## V2SiN in P4/mmm, tetragonal
PBEsol results
remark: not the ground state
average volume per atom: 11.4 A^3/atom

## WMo3Te8 in Imm2, orthorhombic, (010) in-plane biaxial strain of +1%
rev-vdW-DF2 results
mean in-plane normal stress in the tension-positive convention: 1.453 GPa

## Ag in Fm-3m
r2SCAN results
stiffness matrix element C44: 45.24 GPa
polycrystalline Poisson's ratio ν (Hill average): 0.369
vL (polycrystal): 3.712 km s⁻¹
polycrystalline transverse sound velocity: 1.690 km s⁻¹
Debye temperature from elastic constants: 219.3 K
experiment: C44 = 46.12 GPa (300 K, adiabatic), Poisson's ratio = 0.37 (fcc), longitudinal speed of sound = 3650 m/s (298 K), transverse speed of sound = 1.6 km/s (0.99 fine), Debye temperature = 226 K

## GaAlP2 in P3m1, trigonal
PBEsol results
lattice parameter along the a axis: 3.847 Å
c-axis length: 6.334 Å
ρ: 3.245 g/cc
mean NN distance: 2.359 Å

## MgCdZnTe3 in P3m1
PBEsol results
directional harmonic mean hole mass ⟨1/mh*⟩⁻¹: 0.209 m₀

## BiF3 in Fm-3m
PBEsol results
average volume per atom: 11.5 A^3/atom
experiment: volume = 12.09 Å³/atom (295 K, diffraction)

## Co2NiCu in P-6m2
EAM (force field) results
average volume per atom: 11.3 A^3/atom

## cubic CsSnBr3 in Pm-3m, cubic, (111) in-plane biaxial strain of +2.4%
GW (G0W0 from PBE) results
calculated direct band gap: 0.802 eV

## Zn2SeTe in P-4m2, tetragonal, +1% (100) biaxial strain, out-of-plane dimension fixed
RPBE results
ΔE vs. the undeformed cell: 1.326 meV/atom
mean in-plane normal stress in the tension-positive convention: 1.017 GPa

## Zn3HgSe4 in Pm, monoclinic, (010) in-plane biaxial strain of -1.5%
Stillinger-Weber (force field) results
average volume per atom: 23.6 A^3/atom

## KGdSeTe in R3m, rhombohedral
MACE-MPA-0+D3(BJ) (machine-learned potential) results
heat of formation: -1.62 eV atom⁻¹

## hexagonal Rb3Sb
revPBE+D3 results
average volume per atom: 51.8 A^3/atom

## Sb2STe2, sheet
PBE0@PBE results
remark: doubtful
ionisation energy: 6.35 eV

## zinc blende ZnS in F-43m, cubic, +2% (001) biaxial strain, out-of-plane dimension fixed
PBEsol results
calculated direct band gap: 1.758 eV
experiment: unstrained ZnS (zincblende, F-43m): band gap = 3.68 eV (300 K)

## 1T-SnSe2
PBE0 results
calculated direct band gap: 2.111 eV
experiment: smallest direct gap = 1.62 eV (CdI2 type, single crystal, 300 K, forbidden direct transitions, optical absorption edge)

## PbSnSe2 in R-3m, rhombohedral, with the lattice vectors of PbSnS2
HSE06 results
remark: doubtful: the gap is so narrow that the bands may be crossed or inverted
calculated VBM–CBM gap: 0.09 eV

## Na6CdBr8 in Fm-3m, cubic
r2SCAN+D3(BJ) results
average electron effective mass: 0.43 m₀

## LaFeSe3 in Pm-3m, cubic
SCAN results
calculated VBM–CBM gap: 0.00 eV

## HfSi7C8 in P3m1, trigonal
PET-OMAD-S (machine-learned potential) results
softest optical mode frequency at q = 0 (negative if unstable): -88.52 cm-1

## HfMo2CN2 in P3m1
PET-OMat-S (machine-learned potential) results
compression modulus: 279 GPa

## SrHfCO in R3m, rhombohedral, (0001) in-plane biaxial strain of -0.8%
PBE results
lattice parameter along the a axis: 3.401 Å
c-axis length: 17.94 Å
ρ: 8.151 g/cc
mean NN distance: 2.355 Å
shortest Hf–neighbor distance in the first coordination shell: 2.214 Å
d_max from Hf to its first coordination shell: 2.428 Å

## MnFeNi2 in Pmmm, +1% biaxial strain in the (100) plane
PBE results
average volume per atom: 12.0 A^3/atom

## RbBiO3 in Pm-3m, cubic, -2.4% strain along [110], no Poisson relaxation
PBE results
ΔE vs. the undeformed cell: 4.776 meV/atom
uniaxial normal stress (compression negative): -4.013 GPa

## cubic ZnSe
PBEsol results
remark: doubtful
relative permittivity εr (electronic contribution, averaged over directions): 7.424
long-wavelength refractive index n∞ averaged over polarisation directions: 2.725
experiment: electronic permittivity = 5.9, refractive index = 2.6 (cubic, single crystal, at 633 nm)

## InGa4AsSb4 in R3m, rhombohedral
PET-MAD-S 1.6 (machine-learned potential) results
heat of formation: -0.24 eV atom⁻¹

## GaAl2Sb3 in P3m1, trigonal, -2.4% uniaxial deformation along [0001]
HSE06@PBE results
calculated direct band gap: 0.726 eV

## Ge3Si13 in Pm, monoclinic, (001) in-plane biaxial strain of +1.5%
PET-OMat-S (machine-learned potential) results
average volume per atom: 21.5 A^3/atom

## TaVO5 in Pmm2, orthorhombic, sheared by +1.5% between the [010] and [001] axes
r2SCAN results
directional harmonic mean hole mass ⟨1/mh*⟩⁻¹: 2.432 m₀
ΔE vs. the undeformed cell: 0.556 meV/atom
tangential stress: 0.913 GPa

## ZrSi2O6 in C2, +2% uniaxial strain along [100], other dimensions held
GLLB-SC results
remark: doubtful
directional harmonic mean hole mass ⟨1/mh*⟩⁻¹: 3.297 m₀

## Pb2ZrTiO6 in I4mm, tetragonal
r2SCAN results
remark: doubtful
c-axis length: 8.365 Å
shortest Zr–neighbor distance in the first coordination shell: 1.945 Å
d_max from Zr to its first coordination shell: 2.380 Å

## YScInN3 in P3m1
PBE results
remark: doubtful
directional harmonic mean hole mass ⟨1/mh*⟩⁻¹: 0.423 m₀

## CrVP2 in P-3m1
PET-OMat-S (machine-learned potential) results
average volume per atom: 12.8 A^3/atom